DFT results

r2SCAN+D3(BJ) run on β-V2O5 (P21/m), +2.4% biaxial strain in the (001) plane finished: mean atomic volume = 11.5 Å^3/atom; vs measured: unstrained V2O5 (Pmmn): volume = 12.80 Å³/atom (292 K, diffraction)
r²SCAN run on Cs2LiAlCl6 (Fm-3m), at 0.5 GPa finished: a-axis length = 10.03 angstrom, mass density = 3.370 g/cm³, average nearest-neighbor distance = 2.622 angstrom, shortest Li–neighbor distance in the first coordination shell = 2.666 angstrom, maximum first-shell Li–neighbour separation r_max = 2.666 angstrom, dilatation ΔV/V = -1.870 %
r²SCAN run on Cu2CdGeTe4 (I-42m) finished: a-axis length = 6.182 angstrom, length of lattice vector c = 12.00 angstrom, mass density = 5.958 g/cm³, average nearest-neighbor distance = 2.614 angstrom; vs measured: a = 6.121, c = 11.913 Å (stannite, 300 K), density = 6.05 g/cm³ (tetragonal)
HSE06 run on BaZn (P4/mmm) finished: D(E) averaged from about 0.4 eV below to about 0.4 eV above E_F = 0.718 states/eV per atom
Stillinger-Weber (force field) run on ordered Cd0.5Hg0.25Zn0.25Te (P3m1), [0001]–[11-20] shear strain: +6.75% finished: strain-induced change in total energy = 7.426 meV/atom, σ_shear = 1.103 GPa
PET-MAD-S 1.6+D3(BJ) (machine-learned potential) run on CaSF6 (C2) (remark: doubtful: it relaxed to a cell whose proportions differ from the given one's by over 8%) finished: incompressibility = 30 GPa
PBEsol+DMFT run on YCuMnGe2 (I-4m2) finished: maximum long-time d-shell magnetic moment in the paramagnetic phase = 3.110 μB, maximum instantaneous local moment of a d shell = 3.341 μB
revTPSS run on TiSi4C5 (I-4), +3.6% biaxial strain in the (001) plane, other dimensions held finished: strain-induced change in total energy = 36.97 meV/atom, average in-plane normal stress (+ tensile, − compressive) = 14.51 GPa
optB88-vdW run on VGe2 (vanadium digermanide) (P6_222) finished: D(E) averaged from about 0.4 eV below to about 0.4 eV above E_F = 0.533 states/eV per atom
vdW-DF-cx run on Al2BP3 (P3m1), under biaxial strain of -1% in the (0001) plane finished: strain-induced change in total energy = 2.205 meV/atom, average in-plane normal stress (+ tensile, − compressive) = -2.001 GPa
TASK run on KRhTe2 (P-3m1) finished: m_e* = 0.35 mₑ
HISS run on Zr3C (C2/m) finished: calculated band gap = 0.00 eV
OFR2 run on YScSe2O6F2 (Pm) (remark: doubtful) finished: m_e* = 2.38 mₑ
PBEsol run on CuAuIn2 (P4/mmm), under an applied pressure of 10 GPa finished: D(E) averaged from about 0.2 eV below to about 0.2 eV above E_F = 0.283 states/eV per atom
PET-MAD-S 1.6 (machine-learned potential) run on CsScSeTe (R3m) (remark: without LO-TO splitting) finished: top zone-centre optical mode = 260 1/cm
r²SCAN run on NaAgGe2H6 (Pm) finished: avg. NN distance at the Ag site (9 neighbors) = 2.787 angstrom